RhCo2Ni2Al5 (space group P4/mmm) by PBEsol+SOC → magnetic moment 0.0 Bohr magnetons per atom
triclinic NiCr$_5$S$_8$(100) (space group P$\bar{1}$), thickness t = 10.1 Å by vdW-DF-cx (remark: not the ground state) → magnetic moment 0.5 Bohr magnetons per atom
tetragonal PdCoTi$_2$(110) (space group P4/mmm), thickness t = 5.9 Å by r²SCAN+rVV10 (remark: doubtful) → magnetic moment 0.1 Bohr magnetons per atom
tetragonal Pd$_2$Co$_3$Fe$_5$(101) (space group P4/mmm), thickness t = 10.8 Å by PBEsol → magnetic moment 2.0 Bohr magnetons per atom
MnFeB2 (space group Pmc21) by PBEsol → magnetic moment 0.8 Bohr magnetons per atom; vs measured: MnFeB2 (alloy, Pnma): saturation moment per atom 0.6816 μB (magnetometry)
MnFeAl2 (space group Cmcm), (110) surface, 4.1 Å film by HSE06 → magnetic moment 1.6 Bohr magnetons per atom
monoclinic Pt$_2$MnSe$_6$ (space group C2/m), ultrathin sheet, 2-layer by HSEsol → magnetic moment 0.3 Bohr magnetons per atom
tetragonal gadolinium oxychloride(100) (space group P4/nmm), thickness t = 5.8 Å by PBEsol → magnetic moment 2.3 Bohr magnetons per atom
VSnO4 (space group I41md), (110) surface, 6.9 Å film by GAM → magnetic moment 0.2 Bohr magnetons per atom
tetragonal Co$_2$RhSc$_3$(101) (space group P4/mmm), thickness t = 5.9 Å by HSE06 → magnetic moment 0.3 Bohr magnetons per atom
monoclinic MnNaRb$_2$O$_4$(010) (space group P2$_1$/m), thickness t = 8.9 Å by HSE06 → magnetic moment 0.2 Bohr magnetons per atom
cubic InTi$_3$(110) (space group Fm$\bar{3}$m), thickness t = 4.6 Å by r2SCAN (remark: doubtful: the cells may differ in a second way, such as a distortion that only some of them made, so their differences needn't come from the stated change) → magnetic moment 0.8 Bohr magnetons per atom
Fe4CoGa2 (space group R-3m), (0001) surface, 11.6 Å film by PBEsol → magnetic moment 1.3 Bohr magnetons per atom
MoRhCo2 (space group P3m1), (11-20) surface, 8.0 Å film by r²SCAN+rVV10 → magnetic moment 1.0 Bohr magnetons per atom
tetragonal Ni$_3$PtFe$_2$Mn$_4$ (space group P4mm) by r2SCAN (remark: doubtful: it relaxed to a cell whose proportions differ from the given one's by over 8%) → magnetic moment 2.3 Bohr magnetons per atom
Cs2SrMnBr6 (space group P-3m1), (10-10) surface, 6.7 Å film by WC → magnetic moment 0.5 Bohr magnetons per atom
PtNi3 (space group C2/m), (010) surface, 3.9 Å film by PBEsol → magnetic moment 0.7 Bohr magnetons per atom
CrAsSe (space group P213), (001) surface, 12.1 Å film by HSE12 → magnetic moment 1.0 Bohr magnetons per atom
monoclinic Pd$_6$RhPtMn (space group Cm) by HSE06 (remark: not the ground state) → magnetic moment 0.9 Bohr magnetons per atom
monoclinic PtCo$_3$Ti$_4$ (space group C2/m) by HSE06 → magnetic moment 0.6 Bohr magnetons per atom
NiY$_2$Ge, slab cut parallel to the (010) plane, ~8 Å thick, indexed on the ordered crystal's axes, outermost Ni replaced by Fe by r2SCAN → magnetic moment 0.2 Bohr magnetons per atom
rhombohedral Mn$_3$VTe$_8$ (space group R$\bar{3}$m) by r²SCAN+rVV10 → magnetic moment 0.9 Bohr magnetons per atom
Ni$_2$YSb$_2$, slab cut parallel to the (100) plane, ~9 Å thick, indexed on the ordered crystal's axes, outermost Ni replaced by Fe by HSE06 → magnetic moment 0.3 Bohr magnetons per atom
tetragonal Al$_3$Mn$_4$Ta(110) (space group P4/mmm), thickness t = 6.3 Å by PBEsol → magnetic moment 1.1 Bohr magnetons per atom
L12 Pd$_3$Fe(311) (space group Pm$\bar{3}$m), thickness t = 5.8 Å by r2SCAN → magnetic moment 1.1 Bohr magnetons per atom
tetragonal Ni$_2$PtFe(100) (space group I4/mmm), thickness t = 5.5 Å by BEEF-vdW → magnetic moment 1.2 Bohr magnetons per atom
hexagonal Ni$_5$Pd(11$\bar{2}$0) (space group P$\bar{6}$m2), thickness t = 7.6 Å by N12 → magnetic moment 0.6 Bohr magnetons per atom
cubic SnTi$_4$Te$_8$(001) (space group F$\bar{4}$3m), thickness t = 11.2 Å by r2SCAN → magnetic moment 0.3 Bohr magnetons per atom
orthorhombic Co$_2$YLa(010) (space group Amm2), thickness t = 4.0 Å by PBEsol → magnetic moment 0.2 Bohr magnetons per atom
orthorhombic LuFeO3 (space group Pnma) by r²SCAN+rVV10 → magnetic moment 1.0 Bohr magnetons per atom; vs measured: saturation moment per atom 0.0108 μB (orthoferrite, in a saturating field, weak ferromagnetic moment of canted antiferromagnet)
L12 Ni$_3$Cr (space group Pm$\bar{3}$m) by vdW-DF-cx → magnetic moment 0.6 Bohr magnetons per atom
trigonal TiLiRb$_2$Cl$_6$(10$\bar{1}$0) (space group P$\bar{3}$m1), thickness t = 18.1 Å by SOGGA → magnetic moment 0.1 Bohr magnetons per atom